Calculated properties

Al1 C2 Ga1 Nb4 (space group P-6m2, no. 187), 1 + 1 superlattice
functional: SCAN
average DOS within approximately ±0.4 eV of the Fermi level: 0.380 states/eV per atom

Hf1 O1 S1 Zr1 (space group P-6m2, no. 187), 2 + 2 superlattice
functional: DFT-r2SCAN
theoretical band gap: 0.00 eV

VFe2Al (space group Fm-3m)
functional: DFT-PBEsol
unit-cell parameter a: 5.637 Å
density: 7.030 g/cc
average nearest-neighbor distance: 2.441 Å
average distance between V and its 8 nearest neighbours: 2.441 Å
measured: a = 5.76 Å

PdCuInBi (space group P3m1)
functional: AM05
average DOS within approximately ±0.4 eV of the Fermi level: 0.391 states/eV per atom

ordered NiGe0.5Si0.5 (space group P2_1/m, no. 11)
functional: DFT-PBE
unit-cell parameter a: 5.296 Å
b lattice parameter: 3.401 Å
unit-cell parameter c: 5.770 Å
density: 6.970 g/cc
average nearest-neighbor distance: 2.317 Å
cell angle beta (conventional cell): 90.08 degrees

S2 Zr1, two-dimensional (2D) nanosheet
functional: PBE+D3(BJ)
CBM depth below vacuum: 5.30 eV

Cu1 Mg2 O4 Zn1 (space group P-6m2, no. 187), 1 + 1 superlattice
functional: DFT-r2SCAN
average DOS within approximately ±0.4 eV of the Fermi level: 0.111 states/eV per atom
spin polarization around the Fermi energy: -91.70 %
largest local spin magnetic moment μ_spin: 0.623 μB

Cd2AsI, sheet
functional: revPBE+D3(BJ)+SOC
VBM depth below vacuum: 3.97 eV

CsVI3 (space group P63/mmc)
functional: DFT-r2SCAN
largest local spin magnetic moment μ_spin: 2.681 μB
measured: ordered moment = 1.64 μB (for V, neutron diffraction)

Al2 Ge1 I2, two-dimensional (2D) nanosheet
functional: PBE+D3(BJ)
unit-cell parameter a: 3.877 Å
average nearest-neighbor distance: 2.743 Å
z_max − z_min of the atomic positions: 6.492 Å

HgZnSe2 (space group R3m)
functional: PBEsol+D3
E_f: -0.35 eV atom⁻¹

Pt1 Te2, two-dimensional (2D) nanosheet, two layers, turned 180°, Te over Pt
functional: PBE+D3(BJ)
workfunction: 4.24 eV